1. Al2Se5 (aluminum selenide) in #87, under uniaxial strain of -1% in the [100] direction: r²SCAN static dielectric constant 22.4
2. Mg2ScPd3 intermetallic in #123, under uniaxial strain of -1.5% in the [110] direction: rev-vdW-DF2 volume 16.7 Å³ per atom
3. TaNbCo3Cu intermetallic in #160: GGA-PBEsol lowest optical phonon at the zone centre (negative if imaginary) -85.29 cm⁻¹
4. RbPbTlBr6 (rubidium lead thallium bromide) in #149: SevenNet-l3i5+D3(BJ) (machine-learned potential) formation energy -1.12 eV per atom
5. Na2HfZr3N6 in Cm: MACE-MPA-0 (machine-learned potential) shear modulus (Hill average) 68.31 GPa, Young's modulus (Hill average) 172.7 GPa, highest zone-centre vibration of the computed cell 593.3 cm⁻¹, energy of mixing from NaHf2N3 and NaZr2N3 in the P-3m1 structure 2.555 meV/atom, Poisson's ratio (Hill average) 0.264, longitudinal speed of sound in a polycrystal 5.900 km/s
6. Ag2Au intermetallic in #139, same cell size and shape as Pd2Au: r²SCAN+SOC density of states within about 0.2 eV of the Fermi level 0.260 states/eV per atom
7. Ta2WCo in Fm-3m: r²SCAN density of states within about 0.2 eV of the Fermi level 0.515 states/eV per atom, mean Fermi velocity 4.105 10⁵ m/s, spin polarisation near the Fermi level 57.96 %, largest spin moment on one atom 1.447 μB
8. HfTaRh6 intermetallic in #123: r²SCAN+SOC density of states within about 0.2 eV of the Fermi level 0.598 states/eV per atom
9. ScZrNi2 intermetallic in #123: r²SCAN volume 16.1 Å³ per atom
10. In3GaAl2N6 (indium gallium aluminum nitride) in #156, biaxial ε_∥ = +1.2%, (0001) plane: AM05 volume 13.3 Å³ per atom
11. Rb2NaTa3O9 in P-3m1: r²SCAN-L volume 12.9 Å³ per atom
12. TaAlIr3 intermetallic in #63: OFR2 theoretical band gap 0.00 eV
13. K2TeBr4 in #139: BEEF-vdW formation energy -1.31 eV per atom
14. MgRbTeI in #156: HSE (remark: doubtful: it includes the strain energy of another functional's geometry) formation energy -1.27 eV per atom
15. NaInS2 (sodium indium sulfide) in #160, same cell size and shape as NaScS2: GGA-PBEsol theoretical band gap 1.79 eV [observed: unstrained NaInS2 (R-3m): band gap 2.3 eV]
16. RbNaSe in P4/nmm: GAM shear modulus (Hill average) 10.11 GPa, Young's modulus (Hill average) 25.59 GPa, elastic constant C11 35.21 GPa, elastic constant C12 5.92 GPa, elastic constant C13 13.26 GPa
17. BaSrMgSb2 (barium strontium magnesium antimonide) in #36: GGA-PBEsol bulk modulus 32 GPa
18. Ba4N2HBr in #166: r²SCAN (remark: without LO-TO splitting) highest zone-center phonon frequency 727 cm⁻¹
19. SnSrTeO6 in #149: vdW-DF2 hole mass (harmonic mean over directions) 4.041 m_e, shear modulus (Hill average) 42.89 GPa, Young's modulus (Hill average) 110.0 GPa, elastic constant C11 190.9 GPa, elastic constant C12 87.62 GPa
20. ZnZrRuRh in F-43m: r²SCAN resistivity at 300 K 16.5 μΩ cm
21. PtAl intermetallic in #59: EAM (force field) (remark: doubtful: it relaxed to a cell whose proportions differ from the given one's by over 8%) volume 15.2 Å³ per atom
22. CaO2 in Immm, -1.5% biaxial strain in the (100) plane: r²SCAN longest distance from O to its first shell of neighbours 1.503 Å, strain normal to the (100) plane 1.370 %
23. Sc3Cu4Si2 (scandium copper silicide) in #189: PET-MAD-S 1.6 (machine-learned potential) formation energy -0.56 eV per atom
24. stannite copper cadmium tin selenide in #121: LC-ωPBE theoretical smallest direct gap 4.865 eV [observed: band gap 0.96 eV]